Computed values

Q: What does r²SCAN give for the (10-11) surface of Ba4HfO6 (R-3c) (ending in O over 2 Ba, from the bulk band edges)?
A: The electron affinity is -0.28 eV.

Task: estimate the HSE result for Cd1 Se1 Te4 Zn4(010) surface (No. 44) (Zn termination above Te, Te, Zn and CdSe, from the bulk band edges).
Answer: ionization energy 5.64 eV

Task: estimate the r²SCAN+rVV10 with HSE06 band edges result for Zr<sub>La</sub> in K1 La1 Te2 (No. 166) (at the allowed chemical potentials that minimize its formation energy) (remark: further charges may be stable).
Answer: formation energy with Fermi level at valence band top (charge +1) -1.12 eV, formation energy with Fermi level at valence band top (charge 0) 0.41 eV and formation energy with Fermi level at valence band top (charge -1) 2.69 eV

Q: What does r²SCAN give for Al3 Co1 Ni1 Pd1 Zr3(11-21) surface (No. 174) (CoPd termination above Zr and, on the other side, NiAl termination above Zr)?
A: The mean surface energy is 1.90 J/m² and the mean tensile surface stress averaged over directions is 1.8 N/m.

Task: estimate the r²SCAN result for Cr1 Ga1 O6 Sn1(100) surface (No. 102) (3 O termination above GaCrSn, from the bulk band edges).
Answer: ionization energy 7.14 eV

Task: estimate the r²SCAN result for Ca1 Ir1 O6 Sr3(11-20) surface (No. 167) (2 Sr termination above 2 O).
Answer: surface energy 0.97 J/m2

Task: estimate the r²SCAN result for Rh1 Ru1 S4(100) surface (No. 14) (S termination above Ru and, on the other side, S termination above Rh).
Answer: mean surface energy 0.73 J/m² and mean tensile surface stress averaged over directions 2.5 N/m

Q: What does r²SCAN give for the (001) surface of BaMg4Zn (Pmma) (ending in Ba over 2 Mg)?
A: The outer atoms move out from slab middle (Ba) is -0.04 Å.

Q: What does HSE give for Sc on Ce's site next to a vacancy of O in ceria (CeO2) (Fm-3m)?
A: The binding energy (positive if they attract) (Fermi level at mid-gap) is 0.77 eV.

Task: estimate the r²SCAN with HSE06 band edges result for C<sub>P</sub> in trimagnesium diphosphide (No. 206) (Wyck. 8a, frac. coords. 0 0 0, most defect-favoring growth limit) (remark: further charges may be stable).
Answer: formation energy with Fermi level in mid gap 1.62 eV

Task: estimate the r²SCAN+rVV10 with HSE06 band edges result for V<sub>Hg</sub> in Hg1 Mg3 Te4 (No. 215) (at the allowed chemical potentials that minimize its formation energy).
Answer: formation energy with Fermi level at valence band top (charge +2) 1.50 eV, formation energy with Fermi level at valence band top (charge -1) 2.76 eV and formation energy with Fermi level at valence band top (charge -2) 3.88 eV

Q: What does r²SCAN with HSE06 band edges give for Li<sub>Ca</sub> in B1 Ca3 O3 Sb1 (No. 194) (Wyckoff position 4f (1/3, 2/3, 0.61), most favorable growth conditions for the defect) (remark: further charges may be stable)?
A: The formation energy with Fermi level in mid gap is 0.19 eV.

Task: estimate the r²SCAN result for B-vanadia (No. 15).
Answer: calculated band gap 1.64 eV
When V2O5 (orthorhombic layered (Pmmn)) is measured, the optical gap is 2.3 eV (single crystal, 300 K, transmission EELS).

Task: estimate the r²SCAN with HSE06 band edges result for V<sub>O</sub> in Ruddlesden-Popper dibarium stannate (No. 139) (crystallographic site 4e, x/a = 0, y/b = 0, z/c = 0.16) (remark: further charges may be stable).
Answer: unpaired electrons (charge +2) 0.00, unpaired electrons (charge +1) 1 and unpaired electrons (charge 0) 0.00

Q: What does HSE give for F<sub>O</sub>–V<sub>Ti</sub> in anatase (titania) (remark: the host may rearrange around F_O–v_Ti(0); the host may rearrange around v_Ti(0))?
A: The binding energy (positive if they attract) (between neutral defects) is 2.14 eV.

Task: estimate the r²SCAN with HSE06 band edges result for C<sub>N</sub> in N1 O1 Se2 Tb3 (No. 12).
Answer: unpaired electrons (charge +3) 0.00, unpaired electrons (charge +1) 2, unpaired electrons (charge 0) 1 and unpaired electrons (charge -1) 0.00